Computed values

* Zr-Nb-Al compound ZrNbAl4 [F-43m]: r²SCAN-L V/N 16 A^3/atom
* PtSeTe [P-3m1], -2.25% uniaxial strain along [1-100]: rVV10 V/N 24 A^3/atom
* barium strontium oxide Ba3SrO4 [Cmmm]: rigid-ion Morse (force field) V/N 20 A^3/atom
* AlB2-type ZrB2 [P6/mmm], -1% biaxial strain in the (10-10) plane: MS1 V/N 10 A^3/atom; vs observed: unstrained ZrB2 (P6/mmm): volume 10.18 Å³/atom (diffraction)
* W-V compound W3V [Fm-3m]: PBEsol V/N 15 A^3/atom
* SrNbO3 [R-3c]: LDA V/N 13 A^3/atom; vs observed: SrNbO3 (Pnma): volume 13.07 Å³/atom (diffraction)
* Pb3ZnSSe3 [Amm2]: PET-OMAD-S (machine-learned potential) V/N 27 A^3/atom
* TiSiC2 [P-4m2], under an applied pressure of 5 GPa: PET-OMat-S (machine-learned potential) V/N 12 A^3/atom
* SnFBr [C2/m]: r²SCAN+rVV10 V/N 23 A^3/atom
* Al2In2N2PAs [Pmm2], +2% biaxial strain in the (100) plane: PBEsol V/N 18 A^3/atom
* Ta5Fe [P4/mmm]: EAM (force field) V/N 17 A^3/atom
* In2Al3P2Sb3 [R3m], under an applied pressure of 2 GPa: PET-OMat-S (machine-learned potential) V/N 28 A^3/atom